gamma-Si3N4 (Fd-3m), +1.5% biaxial strain in the (001) plane, other dimensions held
functional: PBEsol
remark: doubtful
hole effective mass mh* harmonically averaged over directions: 0.775 m₀

AuCu3Ge4 (P2/m), -3% uniaxial strain along [100]
functional: PBEsol
density of states within about 0.2 eV of the Fermi energy: 0.334 states/eV per atom
E_strain: 8.146 meV atom⁻¹
σ_uniaxial (tensile > 0): -5.648 GPa

TaNb4CN4 (P3m1), +2.25% shear strain between [11-20] and [0001]
functional: PBE
density of states within about 0.2 eV of the Fermi energy: 0.308 states/eV per atom
E_strain: 3.187 meV atom⁻¹
σ_shear: 4.105 GPa

Ag3SI (R3)
functional: vdW-DF2
structural energy difference relative to the R32 form: -12.58 meV atom⁻¹

AlCl3, freestanding sheet, isotropic in-plane strain of +2%
functional: r2SCAN
ionization energy: 8.40 eV

reidite (ZrSiO4) (I41/a), -2% biaxial strain in the (100) plane
functional: PBEsol
calculated min. direct gap: 4.264 eV

TaScO4 (Pc, monoclinic)
functional: r2SCAN+rVV10
heat of formation: -3.52 eV per atom

NbPb2AlO6 (Amm2, orthorhombic), 67% unlike-species pairs, Amm2 ordering
functional: PBE
compression modulus: 146 GPa

zinc-blende GeC (F-43m)
functional: PBE
remark: doubtful: it includes the strain energy of another functional's geometry
heat of formation: 0.38 eV per atom

Hg4S2SeTe (P3m1, trigonal)
functional: PET-OMat-S (machine-learned potential)
Hill shear modulus: 13.55 GPa
modulus of elasticity (Hill average): 36.66 GPa
elastic constant C11: 59.16 GPa
elastic constant C12: 33.17 GPa
elastic constant C13: 29.23 GPa
elastic constant C33: 72.33 GPa

Y2O3 (Pbcn, orthorhombic)
functional: PET-OMat-S+D3(BJ) (machine-learned potential)
atomic volume: 14.0 Å³ per atom
measured: Y2O3 (Ia-3): volume = 14.91 Å³/atom (diffraction)

Hg3CdI8 (P-42m, tetragonal)
functional: PBEsol+D3(BJ)
hole effective mass mh* harmonically averaged over directions: 0.531 m₀

Zn5MgO6 (Cm, monoclinic), ε_biax = -1.2% in the (001) plane
functional: rigid-ion Morse (force field)
atomic volume: 11.6 Å³ per atom

NiFe3Cs4F12 (Im-3m, cubic)
functional: PBE+U
atomic volume: 16.0 Å³ per atom

RuZrCa2O6 (C2/m, monoclinic)
functional: SevenNet-0 (machine-learned potential)
atomic volume: 12.7 Å³ per atom

Ga2MgAs2 (Cmmm, orthorhombic)
functional: LDA
heat of formation: 0.10 eV per atom

In4As3Sb (Amm2)
functional: PBE
atomic volume: 31.1 Å³ per atom

TaAlO4 (I-4m2, tetragonal)
functional: PBE
compression modulus: 180 GPa

MoW2Si6 (C222, orthorhombic), ε_biax = +1.6% in the (100) plane
functional: MACE-MPA-0 (machine-learned potential)
atomic volume: 13.7 Å³ per atom

GaIn2Sb3 (I-4m2, tetragonal)
functional: PBE+D3(BJ)
heat of formation: -0.05 eV per atom

Ga5InAs6 (R3, rhombohedral), lattice parameters set to InGa5P6 values
functional: PBEsol
hole effective mass mh* harmonically averaged over directions: 0.158 m₀

Al5Ga3N8 (Pm, monoclinic)
functional: r2SCAN
calculated band gap Eg: 3.78 eV

tetragonal MoSrO4, +3% uniaxial strain parallel to [001]
functional: PBE
a: 5.430 Å
unit-cell parameter c: 12.56 Å
mass density: 4.441 g/cc
mean nearest-neighbour distance: 1.928 Å
shortest Mo nearest-neighbour distance: 1.787 Å
d_max from Mo to its first coordination shell: 1.787 Å
measured: unstrained MoSrO4 (I41/a): density = 4.662 g/cm³ (298 K); unstrained MoSrO4 (scheelite type, I41/a): a = 5.38, c = 11.97 Å

TiNbMo2 (C2/m)
functional: PBEsol
density of states within about 0.2 eV of the Fermi energy: 1.089 states/eV per atom
average Fermi velocity: 4.566 10⁵ m/s
directionally averaged bare plasma frequency: 7.283 eV
product of resistivity and electron mean free path, averaged over directions: 5.414 10⁻¹⁶ Ω m²